Simulation summary

DFT-HSE06 gives Th2Pa2O9 in P-3m1 a computed band gap of 4.7 eV.
DFT-HSE06 predicts that MoFe2Si5 in P-4n2 has a computed least direct gap of 1.01 eV.
PBEsol with the coupling to phonons predicts that V5WSi2 in P-4m2 has a Sommerfeld coefficient γ of 56.08 mJ/(mol K²).
DFT-r2SCAN predicts that CuAu-type MgIn has a shear modulus of 20 GPa and a Young's modulus of 52 GPa.
DFT-HSE06 predicts that NaZr2N3 in P-3m1 has a computed least direct gap of 3.47 eV and a density of 5.33 g/cm³.
DFT-r2SCAN gives InAlF4 in Cc a magnetic moment of 0.0 μB/atom.
G0W0 from r²SCAN predicts that MoO3 in P31c (start: r²SCAN) has a least direct gap by G0W0 from r2SCAN of 4.35 eV and an excess of the least direct gap over the band gap by G0W0 from r2SCAN of 0.20 eV. In experiments on MoO3 (orthorhombic alpha-MoO3, Pnma), the smallest direct gap is 3.2 eV (nanostructure, diffuse reflectance spectroscopy).
r²SCAN+U predicts that Hg-1234 (Ba2Ca3Cu4HgO10) has a free path beyond which half of the heat is carried at 300 K by the Boltzmann equation in r2SCAN+U of 6.4 nm and a share of the heat-carrying phonons' scattering that is by four-phonon collisions at 300 K by the Boltzmann equation in r2SCAN+U of 11.0 %.
r²SCAN+rVV10 gives Ga4Ti4Ta3NbO24 in Pm a formation energy of -2.9 eV/atom.
r²SCAN+U predicts that Bi2FeGaO6 in P1 has a formation energy of -1.6 eV/atom.
r²SCAN+rVV10 predicts that KYCd2Te4 in P-3m1 has a computed least direct gap of 1.61 eV.
linear response in r²SCAN gives SrPd2Sn in R-3m an electron-phonon coupling λ in r2SCAN of 0.38.
DFT-r2SCAN gives NaBe2Bi2 in I4/mmm a shear modulus of 7 GPa and a Young's modulus of 19 GPa.
DFT-HSE06 gives HfOS in P4/nmm a computed least direct gap of 1.96 eV and a density of 9.35 g/cm³.
r²SCAN+U gives CuO in P3221 a formation energy of -0.7 eV/atom. When CuO (monoclinic, C2/c) is measured, the formation enthalpy is -157.3 kJ/mol.
DFT-r2SCAN predicts that NdB3O6 in Pbcn has a volume of 12 Å³/atom. In experiments on NdB3O6 (C2/c), the volume is 10.36 Å³/atom (diffraction).
DFT-r2SCAN gives CoAlSi in F-43m a bulk modulus of 160 GPa.
DFT-r2SCAN gives Au5Sn in R32 a formation energy of 0.0 eV/atom. In the lab, it shows a formation enthalpy of -34.8 kJ/mol (ζ′, hcp).
DFT-r2SCAN gives quartz-type BPO4 an electronic permittivity by r2SCAN of 2.71. Experiment gives BPO4 (tetragonal I-4) an electronic permittivity of 2.7 (single crystal, in the basal plane, 300 K, FTIR reflectivity).
r²SCANh gives Cs12Li5AuTa6O24 in Cm a density of 5.42 g/cm³ and an energy above competing phases of 30 meV/atom.
DFT-r2SCAN predicts that Sr2AlRhO6 in P6_3mc has a width of the hyperbolic range of photon energy of 0.03 eV, a chroma C* of 11, a lightness L* of 35, a redness a* of 9, a yellowness b* of -6 and a share of sunlight that a flat surface absorbs of 78 %.
r²SCAN+rVV10 gives the Mo2Tc(203) surface in P4_2/mmc a surface energy of 3.5 J/m2.
vdW-DF3-opt2 gives Mo2SiO8 in C2 a formation energy of -2.2 eV/atom.
r²SCANh gives CsLuGeO4 in Pna2_1 a computed least direct gap of 5.07 eV, a density of 5.09 g/cm³ and an energy above competing phases of 73 meV/atom.